{"compound": "Mg3Ni4Al2", "space_group": "P-3m1", "method": "r²SCAN", "shear modulus of elasticity [GPa]": 55, "Young modulus [GPa]": 141}
{"compound": "monoclinic RbCr3O8", "space_group": "#12", "method": "r2SCAN+U", "shear modulus of elasticity [GPa]": 20, "Young modulus [GPa]": 50}
{"compound": "LaVO4", "space_group": "I41/a", "measured": "LaVO4 (P21/c): bulk modulus = 106 GPa (equation of state)", "method": "r2SCAN+rVV10", "bulk modulus [GPa]": 140}
{"compound": "orthorhombic Fe2Co3Al", "space_group": "#65", "method": "r²SCAN", "volume [Å3/atom]": 11.4}